First-principles data

Formula  Space group  System  Theory  Remark  Volume [Å³/atom]  experiment
Rh2CoAl4  P4/mmm  -  rev-vdW-DF2  -  14.2  -
R-Nb₂O₅  -  -  HSE06+D3(BJ)  -  13.7  volume 14.64 Å³/atom (diffraction)
Ni₃Pt  P6₃/mmc, hexagonal  -  PBEsol  -  11.7  -
GaIn₄As₂Sb₃  I4̄m2, tetragonal  ε_[100] = +2%, uniaxial  MACE-MPA-0 (machine-learned potential)  -  32.4  -
PtI₃  P321, trigonal  -  PET-OMAD-S (machine-learned potential)  -  33.4  -
Al₂SSe₂  Cc, monoclinic  ε_[001] = +1%, uniaxial  r2SCAN  -  24.4  -
LiCd₂GaSe₃S  Cm, monoclinic  ordered Cm structure with 67% unlike-atom pairs  PBEsol  -  24.8  -
Mg₃Cu₄Al  I4/mmm, tetragonal  -  PET-OMat-S (machine-learned potential)  -  14.8  -
Sr₂Ca₂As₂Se  I4/mmm, tetragonal  pressure: 1 GPa  PBEsol  -  30.5  -
Sc₂FeIr₂CoAl₂  P4̄m2, tetragonal  -  HSE06  doubtful  14.6  -
NiAgAl4  P3m1  -  MS-B86bl  -  15.1  -
Ti4IrNi3  R-3m  -1.6% biaxial strain in the (0001) plane  r²SCAN+rVV10  -  13.5  -
C₁₀H₄Cl₄N₂O₂  C2/c, monoclinic  pressure: 4.5 GPa  rVV10  -  11.1  C10H4Cl4N2O2 (C2/c) at ambient pressure: volume 13.57 Å³/atom (173 K, diffraction)
Pb₂LiCuS₂F₂  P4̄m2, tetragonal  biaxially strained by -1.2% in the (001) plane  CHGNet 0.3.0+D3(BJ) (machine-learned potential)  -  16.5  -
Ag2CuTiSe4  I-4  -  SevenNet-l3i5 (machine-learned potential)  -  25.4  -
CsRb₂MnO₄  I4̄2m, tetragonal  pressure: 1 GPa  HSE06  -  21.2  -
TiMo2  P63/mmc  -  PET-OMat-S (machine-learned potential)  -  16.9  -
SnO₂  Fd3̄m, cubic  ε_[110] = -2.4%, uniaxial  PBEsol  -  14.8  unstrained SnO2 (P42/mnm): volume 11.97 Å³/atom (diffraction)
C₆Al₂Cl₁₀N₂S₄  P1̄, triclinic  pressure: 6 GPa  PET-MAD-S 1.6+D3(BJ) (machine-learned potential)  -  17.2  C6Al2Cl10N2S4 (P-1) at ambient pressure: volume 22.63 Å³/atom (293 K, diffraction)
TiSe  P6₃/mmc, hexagonal  -  LDA  -  16.1  volume 17.06 Å³/atom (diffraction)
CaLaBiZrO₆  R3, rhombohedral  -  PBEsol  -  14.8  -
BaOsGeO₆  P312, trigonal  -  PET-MAD-S 1.6 (machine-learned potential)  -  14.6  -
HfTi₂SiC₄  P3m1, trigonal  -  r²SCAN-L  -  13.0  -
alpha-Sr₂VO₄  I4/mmm, tetragonal  biaxially strained by +0.75% in the (001) plane  r2SCAN  -  13.2  unstrained Sr2VO4 (I4/mmm): volume 13.22 Å³/atom (diffraction)
TaNbNi₂Si₂  Pmn2₁, orthorhombic  pressure: 4 GPa  PET-MAD-S 1.6 (machine-learned potential)  -  13.0  -
AuPd4  Immm  -  PBEsol  -  15.0  -
Zn₆STe₅  P3m1, trigonal  -  HSE06  -  27.4  -
Cd5S4Se  R3m  -1% biaxial strain in the (0001) plane  PBEsol  -  25.2  -
Ti₄AuC₂As  P6̄m2, hexagonal  ε_[112̄0] = +3%, uniaxial  r2SCAN  -  13.8  -
SnTe  Pm-3m  at 2 GPa  PBEsol  -  26.7  SnTe (Fm-3m) at ambient pressure: volume 31.55 Å³/atom (diffraction)
YCuSnS₃  P2₁/m, monoclinic  -  r2SCAN  -  22.1  -
Al2TaC2  C2/c  -  PBEsol  -  11.6  -